DFT results

PBEsol run on V4GaS8 (space group F-43m), (001) surface, 9.8 Å film (remark: doubtful) finished: electronic DOS in a window of about ±0.2 eV centered on the Fermi energy = 0.306 states/eV per atom, spin polarization around the Fermi energy = -51.74 %
PBE0@PBE run on S4 Se2 W3 (space group P3m1) finished: calculated max. energy gap near EF = 1.855 eV, calculated HOMO-LUMO gap = 1.855 eV
PBEsol+D3(BJ) run on hexagonal-diamond Ge (space group P63/mmc), (11-20) surface, 10.0 Å film, hydrogen-capped finished: conduction band minimum below the vacuum level = 3.14 eV
PBE run on O8 Ti3 W1 (space group Cmmm), Hf_Ti (site 1 of 2), sublattice concentration 1/6 finished: electronic DOS in a window of about ±0.4 eV centered on the Fermi energy = 0.461 states/eV per atom
rVV10 run on Mg1 Sn1 Te4 Ti1 (space group R3m), 2D slab, 1L nanosheet finished: magnetic moment per atom = 0.07 μ_B/atom
PBEsol run on B3 P1 Sb2 (space group P3m1), biaxial ε∥ = +1% in (0001) ∥ {111}_cubic finished: lattice parameter a = 3.580 Å, unit-cell parameter c = 8.676 Å
PBE run on ordered In0.4Ga0.6As (11-20) (space group R3m), 8.4-Å-thick slab finished: conduction band minimum below the vacuum level = 3.99 eV
PBEsol run on ordered Ga0.5Al0.5As0.5Sb0.5 (space group Pmm2), Hg_Ga, sublattice concentration 1/8 (remark: doubtful) finished: ΔE_sub = 0.91 eV
LDA run on C1 Si3 (11-20) (space group R3m), 9.9-Å-thick slab finished: work function φ = 4.88 eV
PBEsol run on alpha-quartz silicon dioxide (0001), 7.3-Å-thick slab finished: mean nearest-neighbour distance = 1.587 Å, slab thickness between the outermost nuclei = 6.448 Å, minimum interatomic distance = 1.520 Å
PBEsol run on S3 Si1 Zn1 (010) (space group Cc), 22.2-Å-thick slab finished: ionisation energy = 5.99 eV
r2SCAN run on ordered Sn0.75Ge0.25O, 2D slab (remark: doubtful: it relaxed to a cell whose proportions differ from the given one's by over 8%) finished: ionisation energy = 5.58 eV
PBE run on Cd2 Mg1 O6 Zn3, film, in (10-10) orientation,, ~10 Å thick ({11-20} of the parent hexagonal lattice) finished: conduction band minimum below the vacuum level = 4.65 eV
PBE+D3(BJ) run on S1 Se1 Ti1 (space group P6_3mc) finished: lattice parameter a = 3.416 Å, unit-cell parameter c = 11.68 Å, crystallographic density Dx = 4.468 g/cc, mean nearest-neighbour distance = 2.450 Å, mean interlayer d-spacing = 5.842 Å
rev-vdW-DF2 run on Hf1 Se4 Sn1 (space group P-3m1), Nb_Sn, x_Nb = 16.7% finished: calculated HOMO-LUMO gap = 0.000 eV
PBE run on ordered Hf0.5Ti0.5WO4 (010) (space group Cmmm), 10.3-Å-thick slab finished: work function φ = 4.65 eV
LDA run on cubic mercuric telluride (110) (space group F-43m), 11.5-Å-thick slab (remark: doubtful: it includes the strain energy of another functional's geometry) finished: surface energy σ = 0.27 J/m^2
r2SCAN run on chalcopyrite silver aluminum diselenide (110), 6.4-Å-thick slab finished: conduction band minimum below the vacuum level = 4.16 eV
PBE run on ordered InGa0.5Al0.5O3 (space group R3), Hg_Al, sublattice concentration 1/4 finished: total spin magnetic moment of the cell = 1 Bohr magnetons, largest local spin magnetic moment μ_spin = 0.153 Bohr magnetons
PBEsol run on GaAlAs2 (space group P3m1), (11-20) surface, 4.0 Å film finished: conduction band minimum below the vacuum level = 3.79 eV
LAK run on S1 Sb2 Se1 Te1 (space group R3m), 2D slab, 3-layer (remark: doubtful) finished: ionisation energy = 4.70 eV
PBE run on Hf7ZrCN7 (space group P1), neutral N vacancy (site 1 of 7), 32-atom cell, from the pure elements (remark: doubtful: it includes the strain energy of another functional's geometry) finished: E_form = 3.34 eV
MACE-MPA-0 (machine-learned potential) run on Cl4 Mn1 Na2 (010) (space group Pbam), 11.7-Å-thick slab finished: surface energy σ = 0.23 J/m^2
r2SCAN run on ordered TlSe0.5S0.5 (space group Ima2) finished: crystallographic density Dx = 7.673 g/cc, mean nearest-neighbour distance = 2.820 Å, lattice parameter a = 6.989 Å, lattice parameter b = 8.027 Å, unit-cell parameter c = 8.021 Å, average distance d_avg from Se to the 2 nearest atoms = 2.693 Å
PBEsol run on tantalum monocarbide (TaC) (space group P6_3mc), (10-10) facet, 11.8-Å-thick slab finished: work function φ = 4.79 eV; vs experimental value: TaC (Fm-3m): work function = 3.8 eV
PBEsol run on Pt1 Sn4 (space group Ccce) finished: lattice parameter a = 6.423 Å, lattice parameter b = 11.41 Å, unit-cell parameter c = 6.382 Å, crystallographic density Dx = 9.513 g/cc, mean nearest-neighbour distance = 2.788 Å, minimum interatomic distance = 2.788 Å; vs experimental value: a = 6.419 Å (298 K, Bond X-ray diffractometry, on the paper's own axes)
LDA run on C1 N1 Nb1 Ta1 (010) (space group Cm), 9.0-Å-thick slab finished: electronic DOS in a window of about ±0.2 eV centered on the Fermi energy = 0.580 states/eV per atom
PET-OMat-S (machine-learned potential) run on Fe2 Mn1 Ni6 Pt3 (space group Pmm2) finished: heat of formation = -0.20 eV per atom
SevenNet-l3i5 (machine-learned potential) run on Al1 As2 Ga2 P1 (100) (space group Imm2), 6.0-Å-thick slab finished: surface energy σ = 0.70 J/m^2
PBE run on Ag1 As2 (space group Pnnm) finished: lattice parameter a = 3.851 Å, lattice parameter b = 7.950 Å, unit-cell parameter c = 4.521 Å, crystallographic density Dx = 6.184 g/cc, mean nearest-neighbour distance = 2.545 Å, minimum interatomic distance = 2.506 Å
MACE-MPA-0 (machine-learned potential) run on Br1 Na1 O3 (space group P2_13) finished: heat of formation = -0.79 eV per atom; vs experimental value: formation enthalpy = -334.1 kJ/mol, or -0.6925 eV/atom (298.15 K, National Bureau of Standards evaluation of thermochemical measurements)
PBE run on ordered Sn0.5Ge0.5 (space group Iba2) finished: electronic DOS in a window of about ±0.4 eV centered on the Fermi energy = 0.257 states/eV per atom